Simulation summary

r2SCAN meta-GGA gives Ir$_2$TaLu [I4/mmm] (treated as non-magnetic) a volume of 17.1 Å³/atom.
HSEsol gives BaLiBSe$_3$ [P2$_1$2$_1$2$_1$] a volume of 23.5 Å³/atom.
r2SCAN meta-GGA predicts that Ru$_3$Mn$_3$CaP$_4$ [P-6m2] has a volume of 14.2 Å³/atom.
DFT (PBE) gives cubic Laves phase Ir$_2$Gd a volume of 18.3 Å³/atom. Experimentally, it has a volume of 17.93 Å³/atom (diffraction).
HSE06+D3 predicts that Lu$_2$Te$_3$ (lutetium(III) telluride) [R-3m] has a volume of 31.0 Å³/atom.
r2SCAN meta-GGA predicts that Eu$_2$AsI [R-3m] has a volume of 33.3 Å³/atom.
DFT (PBE) predicts that RbSbF$_6$ (rubidium hexafluoroantimonate) [R-3] has a volume of 18.5 Å³/atom.
r2SCAN meta-GGA predicts that NaHF(BF4) [Cc] has a volume of 11.8 Å³/atom.
r2SCAN meta-GGA predicts that IrMgSc$_2$ [Fm-3m] has a volume of 18.5 Å³/atom.
r2SCAN meta-GGA gives ReMoRbAs$_2$ [P-6m2] a volume of 29.2 Å³/atom.
r2SCAN meta-GGA predicts that Ti$_7$O$_{10}$ [C2/m] has a volume of 10.2 Å³/atom.
r2SCAN meta-GGA predicts that V$_3$BrCl$_5$ [Cm] has a volume of 21.2 Å³/atom.
r2SCAN meta-GGA gives FeO (iron(II) oxide) [Fm-3m] a volume of 9.7 Å³/atom. Experiment gives FeO (Fm-3m) a volume of 10.12 Å³/atom (298 K, diffraction).
r2SCAN meta-GGA predicts that FeLaCaO$_4$ [I4mm] has a volume of 13.0 Å³/atom.
r2SCAN+rVV10 gives Pb(OH)I [P3m1] a volume of 21.4 Å³/atom. Experiment gives Pb(OH)I (Pnma) a volume of 21.56 Å³/atom (diffraction).
HSEsol gives AgI (silver iodide) [Cm] a volume of 33.4 Å³/atom. In the lab, AgI (P6mm) shows a volume of 34.45 Å³/atom (diffraction).
r2SCAN+rVV10 predicts that InKP$_2$ [P-42$_1$m] has a volume of 29.7 Å³/atom.
r2SCAN meta-GGA predicts that TiAl$_2$MgN$_4$ [P-3m1] has a volume of 10.2 Å³/atom.
r2SCAN+rVV10 predicts that FeMnF$_4$ [I4$_1$md] has a volume of 12.4 Å³/atom.
r2SCAN meta-GGA predicts that Ce$_3$GeC [Pm-3m] has a volume of 23.6 Å³/atom.
r2SCAN+U gives Tc$_2$V$_3$F$_{15}$ [C2] a volume of 15.2 Å³/atom.
r2SCAN meta-GGA predicts that NbRbB$_2$O$_6$ [Pmn2$_1$] has a volume of 14.1 Å³/atom. Experiment gives NbRbB2O6 (Pc) a volume of 13.71 Å³/atom (diffraction).
r2SCAN meta-GGA gives Sn$_2$In$_2$Ba$_3$ [Pmma] a volume of 38.5 Å³/atom.
r2SCAN+U gives WMnLiCl$_6$ [R3] a volume of 22.9 Å³/atom.
r2SCAN meta-GGA predicts that CuNiBaGe$_2$ [I-4m2] has a volume of 20.6 Å³/atom.
r2SCAN+rVV10 gives Ag3Au2In5Se10 [P1] a volume of 27.1 Å³/atom.
HSE06 hybrid DFT predicts that TiBeLa$_2$O$_6$ [R-3] has a volume of 10.9 Å³/atom.
r2SCAN+rVV10 gives SnTiS$_3$ [R-3] a volume of 21.9 Å³/atom.
r2SCAN meta-GGA gives CoFe$_2$N [C222$_1$] a volume of 10.2 Å³/atom.
r2SCANh predicts that BiTlMg [Pnma] has a volume of 29.9 Å³/atom.
r2SCAN meta-GGA predicts that Li3TaO4 [Pmn21] has a volume of 11.2 Å³/atom. Measurements on Li3TaO4 (C2/c) find a volume of 9.39 Å³/atom (diffraction).
r2SCAN+rVV10 predicts that PdBaRbS$_7$ [Cm] has a volume of 25.5 Å³/atom.